DFT results

Compound  Space group  System  Method  Remark  Average volume per atom [Å³/atom]  experiment
Zr2CoZn  P4/mmm  -  PET-OMat-S (machine-learned potential)  not the ground state  17.3  -
HfSnPt2Se8  C2/m  -  r2SCAN+rVV10  -  23.6  -
HgWO4  C2/c  -  DFT (PBEsol)  -  14.2  volume 13.47 Å³/atom (295 K, diffraction)
TiCr2Ga5  I4/mmm  -  r2SCAN meta-GGA  not the ground state  15.2  -
Sc2RuAlO6  R-3  -  DFT (PBEsol)  -  10.5  -
Ti5Se4  I4/m  -  CHGNet 0.3.0 (machine-learned potential)  -  18.4  -
Mn2RuC6P6  P-31m  -  DFT (PBEsol)  -  19.0  -
C28H20N2O4  C2/c  pressure: 1.5 GPa  HSE06+D3(BJ)  -  8.7  C28H20N2O4 (C2/c) at ambient pressure: volume 9.51 Å³/atom (123 K, diffraction)
IrPt4Ag3  P3m1  -  DFT (PBEsol)  -  15.4  -
C23H12F3NO6S4  P-1  pressure: 2 GPa  DFT-LDA  doubtful: the cell isn't fully relaxed  9.4  C23H12F3NO6S4 (P-1) at ambient pressure: volume 12.19 Å³/atom (300 K, diffraction)
CSe2  Cmce  -  optB88-vdW  doubtful: it relaxed to a cell whose proportions differ from the given one's by over 8%  28.5  -
Ti2MnFePt2Al2  P-4m2  -  DFT-LDA  -  13.1  -
MnRu4Pb3  I4/mmm  +0.8% equibiaxial strain in (001)  DFT (PBEsol)  -  16.7  -
CsIF6  R-3m  -  DFT (PBEsol)  -  20.4  -
BaLaAuTe3  Cmcm  -  DFT (PBEsol)  -  32.4  -
ordered In0.5Ga0.25Al0.25Se  I-4  -  HSE06 hybrid DFT  -  28.2  -